DFT results

SnSi3C2Ge2 (#25), +1.6% biaxial strain in the (001) plane / rSCAN / density of states within about 0.2 eV of the Fermi level 0.211 states/eV per atom
PtNi6 (#166), spins ferromagnetic / DFT (PBE) / volume 12 Å³/atom
Hf2Sn2TeS3Se4, 2D sheet / DFT (PBE) / lattice constant a 7.516 Å / lattice constant b 13.64 Å / mean distance to the nearest neighbour 2.590 Å / height between the outermost atoms 3.370 Å
Ta4NbCr3C4 (#6) / rev-vdW-DF2 / density of states within about 0.4 eV of the Fermi level 0.568 states/eV per atom
B2 RuAl, +2% biaxial strain in the (001) plane / DFT (PBEsol) / volume 13 Å³/atom; vs expt.: unstrained RuAl (Pm-3m): volume 13.39 Å³/atom (diffraction)
SrCaHf2O6 (P4/mmm) / DFT (PBEsol) / energy of formation -3.3 eV/atom
SrCu2As2 (#164) / r2SCAN meta-GGA / density 5.870 g/cm³ / mean distance to the nearest neighbour 2.535 Å / lattice constant a 4.052 Å / lattice constant c 7.251 Å / mean distance from the Cu site to its 4 nearest neighbours 2.436 Å
LuYZrTa (#25), -1.5% biaxial strain in the (001) plane / revTPSS / density of states within about 0.2 eV of the Fermi level 1.137 states/eV per atom / mean Fermi velocity 2.394 10⁵ m/s
zinc blende SnTe / MS2 (remark: doubtful: it includes the strain energy of another functional's geometry) / energy relative to the rocksalt structure 374.1 meV/atom
Al2TeSe (#156) / rev-vdW-DF2 / energy of formation -0.5 eV/atom
LiF / r2SCAN meta-GGA / lattice constant a 3.979 Å / density 2.735 g/cm³ / mean distance to the nearest neighbour 1.989 Å / shortest distance from F to its first shell of neighbours 1.989 Å / longest distance from F to its first shell of neighbours 1.989 Å; vs expt.: a = 4.026 Å (cubic, 298 K, asymmetric X-ray film method), density 2.639 g/cm³ (rock salt, X-ray)
Tm4FeS6Se (#8) / DFT (PBE) / lattice constant a 12.39 Å / lattice constant b 3.787 Å / lattice constant c 11.28 Å / β of the conventional cell 104.9 °
CoPd (R-3m), -1.5% uniaxial strain along [0001] / DFT (PBEsol) / mean transverse strain 0.371 %
Ca2WMoO8 (#5) / GLLB-SC / theoretical band gap 5.3 eV
Li4TiO4 (#63) / DFT (PBE) / volume 10 Å³/atom
TiV2NbO8 (#12), +0.8% biaxial strain in the (010) plane / DFT (PBE) / lattice constant a 9.422 Å / lattice constant b 5.896 Å / lattice constant c 4.711 Å / density 4.703 g/cm³ / mean distance to the nearest neighbour 1.964 Å / shortest distance from O to its first shell of neighbours 1.956 Å
Mg3ZnGe2O8 (R-3m) / rigid-ion Morse (force field) / shear modulus (Hill average) 86.42 GPa / Young's modulus (Hill average) 222.3 GPa / elastic constant C11 298.4 GPa / elastic constant C12 117.9 GPa / elastic constant C13 102.4 GPa / elastic constant C33 316.7 GPa
Co4PtNi2Al (#166) / WC (remark: doubtful: it includes the strain energy of another functional's geometry) / energy of formation 0.0 eV/atom
omeiite (OsAs2), +1.5% biaxial strain in the (010) plane, other dimensions held / DFT (PBEsol) / mean electron mass 0.30 m_e
CdZnO2 (#8), -1% biaxial strain in the (001) plane / PET-OMat-S+D3(BJ) (machine-learned potential) / volume 14 Å³/atom
Ba2LaNbO6 (#225), on the lattice of Ba2YNbO6 / HSE06@PBE / theoretical smallest direct gap 5.011 eV
Pb3ZrTi2O9 (#99), +1% biaxial strain in the (001) plane / DFT (PBE) / theoretical smallest direct gap 1.902 eV
W4Se5Te3 (Cm), +1.6% biaxial strain in the (100) plane / PBE+D3(BJ) / longest distance from W to its first shell of neighbours 2.734 Å / strain normal to the (100) plane -0.662 %
BeZn3S4 (#156), -1% biaxial strain in the (11-20) plane / r2SCAN meta-GGA / strain normal to the (11-20) plane 0.805 %